Computed values

We ran HSE06 on ordered Sr0.5Ca1.5LaSbO6 in P1 and found that its volume is 13.8 Å³/atom.
We ran r²SCAN on Gd4N2Se3 in C2/m and found that its volume is 23.6 Å³/atom.
We ran r²SCAN on SrAl2Ge2 in P-3m1 and found that its volume is 23.0 Å³/atom.
When ZrGe2O6 in Pbcn is calculated with r²SCAN, the volume is 10.0 Å³/atom.
When La4Pb2Bi in I-42d is calculated with r2SCAN+rVV10, the volume is 34.2 Å³/atom.
When Na7Sr8Mn8PdH48 in P1 is calculated with r²SCAN, the volume is 11.3 Å³/atom.
When Bi25GaO39 in P1 is calculated with HSE06, the volume is 16.8 Å³/atom.
We ran PBEsol on TaNb6Sb in Pm-3 and found that its volume is 17.9 Å³/atom.
When Zr7Al3C9 in P63/mmc (without spin polarization) is calculated with r²SCAN, the volume is 12.6 Å³/atom.
When Gd2Si2O7 in Pnma is calculated with r²SCAN, the volume is 13.2 Å³/atom. When Gd2Si2O7 (P-1) is measured, the volume is 12.29 Å³/atom (diffraction).
When CaBe2Ge2 in P4/nmm is calculated with r²SCAN, the volume is 15.8 Å³/atom. Experimentally, CaBe2Ge2 (P4/nmm) has a volume of 16.03 Å³/atom (diffraction).
We ran r²SCAN on melilite-type Y2Be2SiO7 and found that its volume is 10.5 Å³/atom. As measured, Y2Be2SiO7 (P-421m) has a volume of 10.50 Å³/atom (diffraction).